DFT results

compound & space group & case & theory & remark & result & experiment \\
\hline
ordered CdS0.6Se0.4 & C2 & neutral S_i center, supercell size: 30 atoms & DD-r2SCANH & - & calculated largest energy gap near the Fermi level 1.976 eV; calculated energy gap between occupied and unoccupied states 1.976 eV & - \\
AlLiPdZr & F-43m & Hf_Zr center, 1 of 8 replaced & GW (G0W0 from r2SCAN) & - & calculated largest energy gap near the Fermi level 1.177 eV; calculated energy gap between occupied and unoccupied states 1.177 eV & - \\
alpha-tin monosulfide & Pnma & - & hybrid DFT (HSE06) & - & calculated largest energy gap near the Fermi level 1.328 eV; calculated energy gap between occupied and unoccupied states 1.328 eV & band gap 1.07 eV (orthorhombic, ceramic) \\
CdGa4Sb4Se & Cm & - & hybrid DFT (HSE06) & - & calculated largest energy gap near the Fermi level 0.717 eV; calculated energy gap between occupied and unoccupied states 0.717 eV & - \\
ordered MoS0.5Se1.25Te0.25 & Pm & neutral Se_S center (site 2 of 2), supercell size: 24 atoms & HSE06+D3(BJ) & - & calculated largest energy gap near the Fermi level 1.186 eV; calculated energy gap between occupied and unoccupied states 1.186 eV & - \\
AsCaLaSe & R3m & - & DSH & - & calculated largest energy gap near the Fermi level 1.518 eV; calculated energy gap between occupied and unoccupied states 1.518 eV & - \\
cubic boron nitride & - & - & DD-PBE0 & - & calculated largest energy gap near the Fermi level 6.340 eV; calculated energy gap between occupied and unoccupied states 6.340 eV & band gap 6.0 eV (cubic (zincblende), indirect) \\
ilmenite-type MgGeO3 & R-3 & - & hybrid DFT (HSE06) & - & calculated largest energy gap near the Fermi level 5.789 eV; calculated energy gap between occupied and unoccupied states 5.789 eV & MgGeO3 (Pbca): optical gap 5.68 eV (polycrystal, 295 K, diffuse reflectance) \\
ClF3K2Pd & Amm2 & In_Pd center, 1 of 4 replaced & DFT (PBEsol) & doubtful & calculated largest energy gap near the Fermi level 1.542 eV & - \\
ordered In0.8Al0.2N & Cm & - & B3LYP & - & calculated largest energy gap near the Fermi level 1.532 eV; calculated energy gap between occupied and unoccupied states 1.532 eV & - \\
C2N4Si & Pn-3m & Mo_Si center, 1 of 8 replaced & HISS & doubtful & calculated largest energy gap near the Fermi level 3.058 eV & - \\
CdP2 & Pna21 & Al substituting for Cd, 1 in 8 & hybrid DFT (HSE06) & - & calculated largest energy gap near the Fermi level 1.777 eV; calculated energy gap between occupied and unoccupied states 0.000 eV & undoped CdP2 (phase not stated): band gap 1.93 eV (approximate) \\
perovskite KTO & - & Cs_K center, 14.3% Cs substitution & hybrid DFT (HSE06) & - & calculated largest energy gap near the Fermi level 3.465 eV; calculated energy gap between occupied and unoccupied states 3.465 eV & KTaO3 (Pm-3m): band gap 3.6 eV (n-type) \\
Mg2AgAlS4 & I-42m & Ca substituting for Mg, 1 in 16 & DFT (r2SCAN) & - & calculated largest energy gap near the Fermi level 2.908 eV; calculated energy gap between occupied and unoccupied states 2.908 eV & - \\
ordered Mg0.125Zn0.875O & C2/m & Al_Zn center (site 1 of 4), 1 of 21 replaced & DFT (r2SCAN) & - & calculated largest energy gap near the Fermi level 1.799 eV; calculated energy gap between occupied and unoccupied states 0.000 eV & - \\
CdO3Sr2 & Immm & neutral F_i center, supercell size: 30 atoms & DFT (PBEsol) & - & calculated largest energy gap near the Fermi level 1.875 eV; calculated energy gap between occupied and unoccupied states 0.157 eV & - \\